Computed values

With HSE06+D3, we obtain for AgHS in Aem2, No. 39 (+1.5% biaxial (100) strain at constant perpendicular cell length) (remark: without LO-TO splitting) a top zone-centre optical mode of 2582 cm⁻¹.

With r2SCAN meta-GGA, we obtain for La2AuCu in P4/mmm, No. 123 (remark: without LO-TO splitting) a top zone-centre optical mode of 112 cm⁻¹.

Calculations on HgZn3SeTe3 in R3m (at 1 GPa) with DFT (PBEsol) (remark: without LO-TO splitting) yield a top zone-centre optical mode of 221 cm⁻¹.

Calculations on Al2BiSbTe4 in P2/m, No. 10 with DFT-LDA (remark: without LO-TO splitting) yield a top zone-centre optical mode of 247 cm⁻¹.

With HSE06 hybrid DFT, we obtain for InGa2AlAs4 in I-42m (remark: without LO-TO splitting) a top zone-centre optical mode of 368 cm⁻¹.

With SevenNet-0 (machine-learned potential), we obtain for Ca5MgS6 in C2/m, No. 12 (remark: without LO-TO splitting) a top zone-centre optical mode of 271 cm⁻¹.

Calculations on NiIn2 in Fm-3m, No. 225 (lattice fixed to that of PdIn2) with SevenNet-l3i5 (machine-learned potential) (remark: without LO-TO splitting) yield a top zone-centre optical mode of 92 cm⁻¹.

With PET-MAD-S 1.6 (machine-learned potential), we obtain for Ti8PbGe3 in Imm2, No. 44 (remark: without LO-TO splitting) a top zone-centre optical mode of 300 cm⁻¹.

Calculations on As3P in P-1, No. 2 with rVV10 (remark: without LO-TO splitting) yield a top zone-centre optical mode of 323 cm⁻¹.

With DFT (PBEsol), we obtain for Ti2TaMoC4 in P2/m, No. 10 (remark: without LO-TO splitting) a top zone-centre optical mode of 732 cm⁻¹.

Calculations on CsK2PO4 in I-42m, No. 121 (under 5 GPa pressure) with DFT (PBEsol) (remark: without LO-TO splitting) yield a top zone-centre optical mode of 997 cm⁻¹.

With HSE06 hybrid DFT, we obtain for TaTi2W3 in Amm2, No. 38 (remark: without LO-TO splitting) a top zone-centre optical mode of 271 cm⁻¹.

Calculations on HgSnSTe in C2/m, No. 12 with r2SCAN meta-GGA (remark: without LO-TO splitting) yield a top zone-centre optical mode of 165 cm⁻¹.

With rVV10, we obtain for ordered Sn0.5Ge0.5S0.25Se0.75 in Pm, No. 6 ((001) in-plane biaxial strain of +1%) (remark: without LO-TO splitting) a top zone-centre optical mode of 234 cm⁻¹.

With DFT (PBEsol), we obtain for Hf2ScN in P6_3/mmc, No. 194 (uniaxial [11-20] strain of +2.4%, laterally clamped) (remark: without LO-TO splitting) a top zone-centre optical mode of 497 cm⁻¹.

With DFT (PBEsol), we obtain for Au2Cu in I4/mmm (remark: without LO-TO splitting) a top zone-centre optical mode of 200 cm⁻¹.

Calculations on ZrRuNiZn in F-43m, No. 216 with MACE-MPA-0 (machine-learned potential) (remark: without LO-TO splitting) yield a top zone-centre optical mode of 193 cm⁻¹.

Calculations on TiIrPtNi in Pmmm with HSE06 hybrid DFT (remark: without LO-TO splitting) yield a top zone-centre optical mode of 242 cm⁻¹.

Calculations on ordered Mg0.2Zn0.8Se0.4Te0.6 in R3m, No. 160 with PET-MAD-S 1.6+D3(BJ) (machine-learned potential) (remark: without LO-TO splitting) yield a top zone-centre optical mode of 302 cm⁻¹.

With EAM (force field), we obtain for PdAu in Pmma, No. 51 (remark: without LO-TO splitting) a top zone-centre optical mode of 163 cm⁻¹.

Calculations on RbCdGaBr6 in P312, No. 149 (lattice fixed to that of RbCdInBr6) with DFT (PBEsol) (remark: without LO-TO splitting) yield a top zone-centre optical mode of 192 cm⁻¹.

Calculations on TaNb2N3 in P4/mmm with HSE06 hybrid DFT (remark: without LO-TO splitting) yield a top zone-centre optical mode of 565 cm⁻¹.

With DFT-LDA, we obtain for beta-beryllium oxide (uniaxial [110] strain of +2%, laterally clamped) (remark: without LO-TO splitting) a top zone-centre optical mode of 978 cm⁻¹. In the lab, unstrained BeO (bromellite, P63mc) shows a highest zone-centre phonon of 1097 cm⁻¹ (Raman).

Calculations on BN (boron nitride) in Fmm2, No. 42 (shear strain of +3.6% between the [001] and [010] directions) with BEEF-vdW (remark: doubtful: it relaxed to a cell whose proportions differ from the given one's by over 8%; without LO-TO splitting) yield a top zone-centre optical mode of 1334 cm⁻¹. Experiment gives unstrained BN (hexagonal, P63/mmc) a highest zone-centre phonon of 1370 cm⁻¹ (Lorentz oscillator parameters from literature infrared data).

With DFT (PBEsol), we obtain for Sr2Ag3In in Cm (at 3 GPa) (remark: without LO-TO splitting) a top zone-centre optical mode of 158 cm⁻¹.

Calculations on ordered Cd0.25Hg0.25Zn0.5S in Cm, No. 8 (under 2 GPa pressure) with r2SCAN meta-GGA (remark: without LO-TO splitting) yield a top zone-centre optical mode of 330 cm⁻¹.

Calculations on InAl3Ga3P4Sb3 in Cm, No. 8 ((001) in-plane biaxial strain of -1.5%) with r2SCAN meta-GGA (remark: without LO-TO splitting) yield a top zone-centre optical mode of 438 cm⁻¹.

Calculations on Ta4ZrNbW2Co4 in Amm2, No. 38 ((001) in-plane biaxial strain of -0.75%) with PET-OMAD-S (machine-learned potential) (remark: without LO-TO splitting) yield a top zone-centre optical mode of 304 cm⁻¹.

Calculations on Au5Pt in P4/mmm with r2SCAN meta-GGA (remark: without LO-TO splitting) yield a top zone-centre optical mode of 157 cm⁻¹.

With PET-OMAD-S (machine-learned potential), we obtain for CaLiSn in I4/mmm, No. 139 (remark: without LO-TO splitting) a top zone-centre optical mode of 418 cm⁻¹.

Calculations on ordered Ba0.5Ca0.5AuAg in P-3m1, No. 164 (under 8 GPa pressure) with HSE06 hybrid DFT (remark: without LO-TO splitting) yield a top zone-centre optical mode of 206 cm⁻¹.

With HSE06 hybrid DFT, we obtain for ordered Sr0.5Ca0.5PdGa in P-3m1, No. 164 (remark: without LO-TO splitting) a top zone-centre optical mode of 200 cm⁻¹.